Task: estimate the DFT (LDA) result for ZnGeN2 (space group R-3m) (remark: without LO-TO splitting).
Answer: highest zone-center phonon frequency 644 cm-1
As measured, ZnGeN2 (Pna21) has a highest zone-centre phonon of 785.9 cm⁻¹ (single crystal, polarized micro-Raman).

Q: What does DFT (LDA) give for GaB2NP2 (space group P3m1, No. 156) (lattice fixed to that of GaB2NAs2)?
A: The calculated band gap is 0.64 eV.

Q: What does DFT-PBEsol give for Rb2HfCl2Br4 (space group C2/m)?
A: The calculated smallest direct gap is 3.155 eV.

Task: estimate the DFT (LDA) result for intermetallic FePtNi2 (space group F222, No. 22).
Answer: net magnetic moment 1.09 μB/atom